| compound | symmetry | theory | calculated band gap [eV] | experimental value |
|---|---|---|---|---|
| TaMo2C2 | C2/m | r2SCAN | 0.0 | - |
| BaYNiO4 | Pnma | HSE06 | 2.1 | - |
| Mn5FeGe2 | P-4m2 | r2SCAN | 0.0 | - |
| Y2GaP | Cmcm | HSE06 | 0.0 | - |
| BaSrZr2O6 | I-42m | HSE06 | 5.0 | - |
| CaSiAs2S6 | R-3 | r2SCAN | 1.6 | - |
| Ba2SrFeN3 | P4/nmm | r2SCAN | 0.0 | - |
| BiZn2FeO5 | P6_3/mmc | r2SCAN+U | 1.0 | - |
| Cs10Sn4Te3 | I-42m | HSE06 | 1.8 | - |
| SrY3HfN5 | P2_1/m | r2SCAN | 0.5 | - |
| Bi2Fe4O9 | R-3c | r2SCAN | 1.2 | Bi2Fe4O9 (mullite-type, Pbam): optical gap 2.13 eV (powder, direct transition, calcined above 873 K, diffuse reflectance) |
| AlTe2I | I2_12_12_1 | HSE06 | 1.2 | - |
| NiGaO3 | P-1 | r2SCAN+U | 0.8 | - |
| Be3SiB2 | R-3m | HSE06 | 0.0 | - |
| LiInAlSi2N5 | P2_1 | HSE06 | 4.1 | - |
| ZrGeSiO6 | P312 | HSE06 | 5.3 | - |
| CuCr4VS8 | P3m1 | r2SCAN | 0.4 | - |
| OsSb2O7 | Cmmm | r2SCAN+rVV10 | 0.0 | - |
| Cu2ZnO2 | P21212 | r2SCAN | 0.0 | - |
| CdCoS2 | R3m | r2SCAN | 1.3 | - |
| CuAl2PN4 | I-42m | r2SCANh | 2.8 | - |
| beta-calcium tetraborate | - | r2SCAN0 | 9.9 | - |
| Y2Cu5Bi | Cmcm | r2SCAN | 0.0 | - |
| AgAsSe3 | Pna21 | r2SCAN+rVV10 | 1.4 | - |
| CsPbH3 | Pm-3m | HSE06 with spin-orbit coupling | 0.3 | - |
| Cs3Au3Bi2 | C2/c | HSE06 | 1.7 | - |
| Ba2HfNbTe6 | P2_1 | r2SCAN | 0.3 | - |
| CsMn8GaGeSe4 | P4/mmm | HSE06 | 1.1 | - |
| RbNa(NO3)2 | I-42d | GW (G0W0 from r2SCAN) | 8.3 | - |
| SbAs3Te6 | P21/m | HSE06 | 0.7 | - |
| NaBaTaReO6 | P4/nmm | HSE06 | 1.1 | - |
| scandium vanadate | P2/c | HSE06 | 3.4 | ScVO4 (I41/amd): optical gap 3.49 eV (77 K, lowest band of the luminescence excitation spectrum) |